Computed values

formula; space group; case; functional; remark; result; experimental value
Ta2SbO6F3; No. 5; -; r2SCAN; -; volume 14.3 Å³/atom; -
Y11AgNb3ReO28; No. 1; -; HSE06; -; calculated band gap 1.75 eV; -
orthorhombic Mo2C; -; dilute P impurity; r2SCAN; -; "heat of solution of P on Mo's site 2.94 eV; heat of solution of P on Mo's site at saturation 4.28 eV; change of volume by one atom of P on Mo's site 1.8 Å³"; -
BaSrCuGaO3Se; P4/nmm; -; HSE06+D3; -; "calculated least direct gap 1.69 eV; calculated band gap with spin-orbit coupling 1.60 eV; density 6.57 g/cm³; energy above competing phases -12 meV/atom"; -
NaSr4GdYAl(BO3)6; No. 1; -; HSE06; -; calculated least direct gap 6.67 eV; -
Nb3C2O2; P-3m1; -; r2SCAN; the magnetic order is undecided; magnetic moment 0.09 μB/atom; -
VW2Ga2B4; No. 71; -; r2SCAN; the magnetic order is undecided; "largest atomic moment 0.27 μB; magnetisation 0.00 T; size of the spin polarisation at Fermi level 0.00 %; lead of parallel spins over the best other order -1 meV per magnetic atom"; -
SnO2; No. 62; -; r2SCAN+rVV10; -; volume 12.8 Å³/atom; SnO2 (P42/mnm): volume 11.91 Å³/atom (diffraction)